Computed values

With PBE+D3(BJ), we obtain for a neutral Sb vacancy (site 1 of 2) in CuSb2AlTe5 [P3m1] (36-atom cell) an average nearest-neighbor outward relaxation at the defect site of -0.092 Å and a largest displacement of a host atom of 0.198 Å.

In experiments on WSi2 (I4/mmm), the work function is 4.7 eV (approximate mid-value of reported values). With RPBE, we obtain for the (0001) surface of hexagonal WSi2 [P6222] (6.6 Å film) a workfunction of 4.19 eV.

Calculations on the Th2SiGe (010) surface [Pmc21, no. 26] (17.6 Å thick film) with r²SCAN+rVV10 yield a surface energy σ of 1.71 J/m^2.

With DFT (PBEsol), we obtain for a (010)-oriented surface of tantalum niobium carbide TaNbC2 [R-3m, no. 166] (4.7 Å thick film) a N(E) within ~0.2 eV of EF of 0.592 states/eV per atom.

Calculations on Pt4Al2P3I3 [P3m1, no. 156] with PET-OMAD-S (machine-learned potential) yield a cell volume per atom of 20.6 Å^3/atom.

Calculations on CuAu-ordered InGaSb2 with HSEsol (remark: doubtful: it includes the strain energy of another functional's geometry) yield an energy relative to the composition-weighted average of InSb and GaSb in their F-43m forms of 17.01 meV per atom.

As measured, Pd (Fm-3m) has a vacancy formation energy of 1.85 eV (by positron annihilation). Calculations on the point defect Va_Pd× in Pd [I4/mmm, no. 139] (in-plane strain: +1% biaxial, plane: (001), cell size: 27 atoms, μi = μi(pure element)) with EAM (force field) yield a defect formation enthalpy ΔHf of 1.50 eV.

With r2SCAN meta-GGA, we obtain for the point defect Zr_Ba in cubic double perovskite Ba2NaOsO6 (1/8 substitution) a maximum site-projected spin moment of 0.809 μB.